crystal & space group & functional & computed band gap [eV] & measured \\
\hline
AuIn17Sb6S36 & Pm & an optimally tuned hybrid with spin-orbit coupling & 1.9 & - \\
Ni$_4$Al$_3$Si$_5$ & R3m & OFR2 & 0.0 & - \\
TlBiS$_2$ & R$\bar{3}$m & DFT-r2SCAN & 0.7 & band gap = 0.4 eV \\
CuCrHfS$_4$ & Imma & DFT-HSE06 & 1.1 & - \\
Eu$_3$F$_7$ & P6$_3$/m & DFT-HSE06 & 0.0 & - \\
K$_2$TiSi$_3$O$_9$ & P6$_3$/m & DFT-HSE06 & 5.2 & - \\
Cu6PtO8 & C2/m & DFT-HSE06 & 0.9 & - \\
Si$_{39}$BC$_{39}$As & P1 & DFT-HSE06 & 2.9 & - \\
γ-NaAlO$_2$ & - & DFT-HSE06 & 5.5 & - \\
Na5Bi4S9 & I4/mmm & r2SCAN+rVV10 & 0.0 & - \\
BiO$_2$ & P2/c & DFT-r2SCAN & 0.5 & BiO2 (C2/c): optical gap = 2.0 eV (at an unstated temperature) \\
Ag$_{15}$InAl$_{16}$Te$_8$S$_{24}$ & P1 & r2SCANh & 1.9 & - \\